Calculated properties

DFT-HSE06 run on RbLuS2 (P63/mmc) finished: theoretical E_gap = 3.38 eV; vs lab value: RbLuS2 (R-3m): optical gap 4.0 eV (at room temperature, from photoluminescence excitation spectra, on an Eu-doped single crystal)
DFT-r2SCAN run on Co4NiPt3 (Cm), on the lattice of Co4PdPt3 finished: density of electronic states g(E) within roughly 0.2 eV on either side of the Fermi level = 0.740 states/eV per atom, spin polarisation near the Fermi level = -63.58 %, largest single-site spin moment (m_max) = 2.117 Bohr magnetons
BEEF-vdW run on CaPd4O8 (R-3m) (remark: doubtful: the average over energy may be far from the value at the Fermi level itself, and can even change the other way) finished: density of electronic states g(E) within roughly 0.4 eV on either side of the Fermi level = 0.784 states/eV per atom
GW (G₀W₀@PBE) run on LiBGeO4 (I-4), +1% biaxial strain in the (110) plane, other dimensions held finished: theoretical E_gap = 7.42 eV
DFT-r2SCAN run on ordered MnIn0.5Al0.5 (P4/mmm) (remark: doubtful: the cells may differ in a second way, such as a distortion that only some of them made, so their differences needn't come from the stated change) finished: total magnetic moment per atom = 1.71 μB per atom
DFT-r2SCAN run on Ni3Au2AgIn2 (Amm2) finished: formation energy = 0.01 eV per atom
WC run on LaRu4Sb12 (Im-3) (remark: doubtful: it includes the strain energy of another functional's geometry) finished: formation energy = -0.38 eV per atom
r2SCAN+SOC run on Pd3PtCu4 (P4/mmm), P4/mmm order with 33% unlike pairs finished: density of electronic states g(E) within roughly 0.4 eV on either side of the Fermi level = 0.985 states/eV per atom, E − E(Im-3m ordering) = 5.091 meV atom⁻¹
DFT-r2SCAN run on FeNi5 (P4/mmm) finished: cell volume per atom = 10.7 Å3/atom
DFT (LDA) run on gamma-molybdenum monocarbide (P-6m2) finished: Debye temperature from elastic wave velocities = 835.2 K; vs lab value: MoC (phase not stated): Debye temperature 620 K
LDA (VWN) run on VNbWRu3 (P4mm) finished: density of electronic states g(E) within roughly 0.2 eV on either side of the Fermi level = 0.974 states/eV per atom
DFT (LDA) run on C10H10Br4 (P21/c), under 4 GPa finished: theoretical E_gap = 2.45 eV
r2SCAN+D3(BJ) run on PSe2 (R-3m) finished: theoretical E_gap = 0.00 eV
DFT-HSE06 run on Ag2Sb2MnSe6 (C2), ordered, space group C2, 67% unlike pairs (remark: doubtful: it includes the strain energy of another functional's geometry) finished: E − E(C2/m ordering) = 7.819 meV atom⁻¹
WC run on rhombohedral perovskite potassium metaniobate, (11-20)-plane biaxial strain: -4.5%, cell clamped out of plane finished: strain energy = 72.72 meV atom⁻¹, mean in-plane stress σ_∥ (positive = tensile) = -23.52 GPa
DFT-PBEsol run on URuGa5 (P4/mmm) (remark: not the ground state) finished: total magnetic moment per atom = 0.22 μB per atom
rev-vdW-DF2 run on SiS3 (P21/m), at 1.5 GPa finished: cell volume per atom = 17.4 Å3/atom
vdW-DF3-opt1 run on SrPtO3 (P63/mmc) finished: hole conductivity effective mass (directional harmonic mean) = 1.729 mₑ
DFT-HSE06 run on BaCuBiS3 (P21/m) finished: theoretical E_g (direct) = 1.914 eV
DFT-HSE06 run on MgBeMn2Te4 (R3m) (remark: not the ground state) finished: single-crystal elastic constant C44 = 12.40 GPa, largest single-site spin moment (m_max) = 4.663 Bohr magnetons, Poisson's ratio ν_H in the Hill approximation = 0.340, polycrystalline longitudinal sound velocity = 3.742 km s⁻¹, polycrystalline transverse sound velocity = 1.845 km s⁻¹, Debye temperature from elastic wave velocities = 197.5 K
DFT-r2SCAN run on HfCr2In (P4/mmm) (remark: not the ground state) finished: cell volume per atom = 17.2 Å3/atom
DFT-PBEsol run on CaIrO3-type magnesium metasilicate, uniaxial strain ∥ [100]: -1.2% finished: electron effective mass m* = 0.38 mₑ
DFT-PBEsol run on V4MoGe3 (I4/mcm) (remark: without LO-TO splitting) finished: highest Γ-point phonon frequency = 350 cm^-1
DFT (LDA) run on ordered Hf0.5Zr0.5SSe (P2/m) (remark: doubtful: it includes the strain energy of another functional's geometry) finished: formation energy = -1.51 eV per atom